Computed values

formula & space group & system & method & remark & calculated direct gap E_g,dir [eV] & experiment \\
\hline
GaSc3YN5 & R3m & at the lattice parameters of YSc3InN5 & r2SCAN & - & 1.663 & - \\
SnSi5C6 & Cm & (001) plane strained biaxially by +2.4% & HSE06@PBE & - & 2.049 & - \\
FeSi-type RuGe & - & (001) plane strained biaxially by +0.75% & HSE06@PBE & doubtful: the step to a band edge, which was taken from another method's bands, may not hold here & 0.370 & unstrained RuGe (B20 cubic, P213): band gap = 0.15 eV (ceramic, electrical resistivity) \\
PbSnGeSiO8 & P2 & - & PBE & - & 0.514 & - \\
rhombohedral KNbO3 & R3m & +0.8% biaxial strain in the (0001) plane & GW (G0W0@PBE) & - & 4.936 & - \\
Ag4TeO5 & P-1 & (010) plane strained biaxially by +2% & PBEsol0 & - & 1.749 & - \\
Al3GaO6 & R3 & (0001) plane strained biaxially by -2.4% & HSE06@PBE & - & 6.743 & Al3GaO6 (alloy, R-3c): band gap = 7.88 eV (film, XPS energy-loss onset) \\
CsCNS & Pnma & - & PBE+D3(BJ) & - & 4.245 & - \\